DFT results

r2SCAN meta-GGA gives the (010) surface of ScAgSnS3 [Cmcm] (13.7 Å film) an E_vac − E_CBM of 4.2 eV. r2SCAN meta-GGA predicts that hexagonal CaSnSr [P-62m, No. 189] has a volume per atom of 35 A^3/atom. Experiment gives CaSnSr (Pnma) a volume of 35.12 Å³/atom (diffraction). MACE-MPA-0 (machine-learned potential) gives the (11-20) surface of GaAl2As3 [P3m1] (8.0 Å film) a surface energy of 0.6 J/m². r2SCAN-L predicts that orthorhombic C3GeSi8 [Pmm2, No. 25] has a density of electronic states g(E) within roughly 0.4 eV on either side of the Fermi level of 0.085 states/eV per atom. TPSS predicts that monoclinic Hf2P5Ti2 [C2/m, No. 12] has an E_f of -1.0 eV/atom. rVV10 predicts that substitutional Sr on the In site (site 2 of 2) in ε-InSe [P-6m2, No. 187] (sublattice concentration 1/16) has a substitutional energy of -0.6 eV. rev-vdW-DF2 predicts that the (001) surface plane of tetragonal LaPd4Sn2 [P42/mnm, No. 136] (thickness t = 6.3 Å) has a density of electronic states g(E) within roughly 0.2 eV on either side of the Fermi level of 0.741 states/eV per atom. HSE06 hybrid DFT predicts that I substituting for Te in rock-salt SnTe [Fm-3m] (1 in 16) has a calculated highest occupied to lowest unoccupied eigenvalue gap of 0.000 eV. HSE06+D3 gives a 2D sheet of monoclinic S4TeZr [C2/m, No. 12] (5-layer-thick film) an ionization potential (IP) of 6.1 eV. PET-OMat-S (machine-learned potential) gives substitutional Se on the Te site (site 3 of 3) in monoclinic Ag2SnTe3 [Cc, No. 9] (sublattice concentration 1/18) a substitutional energy of -0.2 eV. HSE06 hybrid DFT predicts that monoclinic AgS4SrTa [P21/m, No. 11] (remark: doubtful: it relaxed to a cell whose proportions differ from the given one's by over 8%) has a volume per atom of 27 A^3/atom. HSE06 hybrid DFT gives the (110) surface plane of cubic InLi2Mg [Fm-3m, No. 225] (thickness t = 11.7 Å) (remark: doubtful: it includes the strain energy of another functional's geometry) a surface energy of 0.7 J/m². PBEsol+U predicts that alpha-O3U [P-3m1, No. 164] has a calculated minimum direct band gap of 2.307 eV. Experiment gives O3U (P21) a band gap of 2.17 eV (experimental value quoted from Idriss). rev-vdW-DF2 predicts that La substituting for W in 2H-WS2 [P63/mmc] (1 in 8) (remark: doubtful: it includes the strain energy of another functional's geometry) has a substitutional energy of 2.9 eV. r2SCAN meta-GGA predicts that a neutral Al vacancy in rhombohedral AlPtSr2 [R3m, No. 160] (28-atom simulation cell) has a density of electronic states g(E) within roughly 0.4 eV on either side of the Fermi level of 0.708 states/eV per atom. HSE06+D3(BJ) gives a 2D sheet of monoclinic Pt3S3Se7V2 [Cm, No. 8] (1 monolayer) a total magnetic moment per atom of 0.1 μB per atom. DFT-LDA predicts that the (010) surface plane of orthorhombic Ni5Pt6Si [Cmmm, No. 65] (thickness t = 5.8 Å) has a total magnetic moment per atom of 0.3 μB per atom. DFT (PBEsol) gives substitutional In on the Mg site (12-fold site) in hexagonal Mg2Rh [P-62m, No. 189] (sublattice concentration 1/18) a substitutional energy of -0.2 eV. PET-OMat-S (machine-learned potential) predicts that a neutral H interstitial in orthorhombic MoSi3Ti4 [Cmmm, No. 65] (relative to the pure elements, supercell of 32 atoms) has an E_form of -0.4 eV. HSE06 hybrid DFT predicts that orthorhombic Bi2InO4Sc3 [Amm2, No. 38] (remark: doubtful: the cell and its end members may not have kept one structure) has an enthalpy of mixing ΔH_mix from the I4/mmm end members Sc2BiO2 and In2BiO2 of -9.363 meV per atom. HSE06 hybrid DFT predicts that a (100)-oriented film of As2BaIrRu (≈8 Å thick, Ru → Co substitution at the outermost Ru sites) has a total magnetic moment per atom of 0.2 μB per atom. HSE06 hybrid DFT predicts that a neutral P-on-Ga antisite defect (site 1 of 5) in monoclinic AlGa5N2P4 [Cm, No. 8] (36-atom simulation cell) (remark: doubtful: the cell's symmetry or starting geometry may have kept it from a lower structure) has a calculated largest spacing between adjacent energy levels near the Fermi level of 1.050 eV and a calculated highest occupied to lowest unoccupied eigenvalue gap of 0.000 eV. r2SCAN meta-GGA gives rhombohedral F6RaW [R-3m, No. 166] an E_f of -3.1 eV/atom. DFT-LDA gives a neutral vanadium vacancy in rhombohedral Al3VZr2 [R-3m, No. 166] (24-atom simulation cell) a density of electronic states g(E) within roughly 0.4 eV on either side of the Fermi level of 0.900 states/eV per atom. HSE03 gives a 2D sheet of tetragonal Hf3Se2 [I4/mmm, No. 139] (3-layer-thick film) (remark: doubtful) a work function of 3.9 eV. PBEsol+DMFT gives the (001) surface of MnNiGe [Pnma] (10.5 Å film) a largest paramagnetic-state d-shell local moment at long times of 3.596 Bohr magnetons and a largest instantaneous d-shell magnetic moment of 3.726 Bohr magnetons. r2SCAN meta-GGA gives the (100) surface plane of monoclinic FeGa2Y8 [C2/m, No. 12] (thickness t = 8.5 Å) a mean nearest-neighbour (NN) spacing of 2.835 angstrom, an extent of the slab's atomic coordinates along the surface normal of 6.887 angstrom and a shortest nearest-neighbor distance of 2.754 angstrom. r2SCAN meta-GGA gives a neutral Mg-on-Ag antisite (site 4 of 5) in Ba2MgAg7 [P-4m2] (30-atom cell) a mean radial displacement of the defect's first coordination shell (positive outward) of 0.100 angstrom and a max. displacement of host atoms of 0.325 angstrom. DFT (PBEsol) predicts that trigonal Ir7Ru9 [P3m1, No. 156] has an E_f of 0.0 eV/atom. EAM (force field) gives cubic AgAl4Ni3 [Im-3m, No. 229] a volume per atom of 15 A^3/atom. optB88-vdW predicts that the (001) surface plane of tetragonal Ga4La9 [I4/m, No. 87] (thickness t = 7.6 Å) (remark: doubtful: it includes the strain energy of another functional's geometry) has a surface energy of 0.9 J/m². DFT (PBEsol) gives tetragonal GeHgRb2Se4 [I-42m, No. 121] a lowest zone-centre optic mode frequency (negative when imaginary) of 36.27 cm^-1.